Simulation summary

| crystal | symmetry | system | method | result | measured |
|---|---|---|---|---|---|
| AlN | - | ε_biax = -1% in the (0001) plane | DFT-PBEsol | lattice constant a 3.082 Å; lattice constant c 5.012 Å; density 3.303 g/cm³; mean distance to the nearest neighbour 1.880 Å; shortest distance from Al to its first shell of neighbours 1.880 Å; longest distance from Al to its first shell of neighbours 1.899 Å | unstrained AlN (P63mc): a = 3.112, c = 4.98 Å, density = 3.3 g/cm³ (ceramic, 99% purity) |
| CdO | Fm-3m | -1.5% biaxial strain in the (111) plane | DFT-PBEsol | lattice constant a 4.669 Å; density 8.383 g/cm³; mean distance to the nearest neighbour 2.335 Å; shortest distance from Cd to its first shell of neighbours 2.335 Å; longest distance from Cd to its first shell of neighbours 2.335 Å; strain normal to the (111) plane 1.637 % | unstrained CdO (Fm-3m): a = 4.7 Å; unstrained CdO (rock-salt, Fm-3m): density = 8.15 g/cm³ |
| hexagonal La2O3 | - | - | DFT-PBEsol | lattice constant a 3.910 Å; lattice constant c 6.045 Å; density 6.760 g/cm³; mean distance to the nearest neighbour 2.421 Å | a = 3.938, c = 6.128 Å (hexagonal A-type), density = 6.51 g/cm³ (theoretical full density) |
| zinc-blende BeSe | No. 216 | - | DFT-PBEsol | lattice constant a 5.141 Å; density 4.302 g/cm³; mean distance to the nearest neighbour 2.226 Å; mean distance from Se to its 4 nearest neighbours 2.226 Å | a = 5.11 Å (zincblende), density = 4.315 g/cm³ (sphalerite) |
| AlBP2 | No. 156 | ε_biax = +1% in the (11-20) plane | DFT-PBEsol | lattice constant a 3.508 Å; lattice constant c 6.049 Å; density 2.587 g/cm³; mean distance to the nearest neighbour 2.088 Å; shortest distance from P to its first shell of neighbours 1.990 Å; longest distance from P to its first shell of neighbours 2.399 Å | - |
| BaCu2Se2 | No. 139 | - | DFT-r2SCAN | lattice constant a 4.041 Å; lattice constant c 13.18 Å; density 6.517 g/cm³; mean distance to the nearest neighbour 2.680 Å; shortest distance from Se to its first shell of neighbours 2.504 Å; longest distance from Se to its first shell of neighbours 2.504 Å | a = 4.04 Å |
| rock-salt ZrN | - | under 5 GPa | DFT-PBEsol | lattice constant a 4.525 Å; density 7.542 g/cm³; mean distance to the nearest neighbour 2.263 Å; shortest distance from Zr to its first shell of neighbours 2.263 Å; longest distance from Zr to its first shell of neighbours 2.263 Å; change in volume -1.772 % | ZrN (NaCl type, Fm-3m) at ambient pressure: a = 4.56 Å; ZrN (fcc, Fm-3m) at ambient pressure: density = 7.32 g/cm³ |
| VFeSb | F-43m | at 2 GPa | DFT-PBEsol | lattice constant a 5.701 Å; density 8.191 g/cm³; mean distance to the nearest neighbour 2.469 Å; shortest distance from Fe to its first shell of neighbours 2.469 Å; longest distance from Fe to its first shell of neighbours 2.469 Å; change in volume -1.086 % | VFeSb (half-Heusler, F-43m) at ambient pressure: a = 5.83 Å |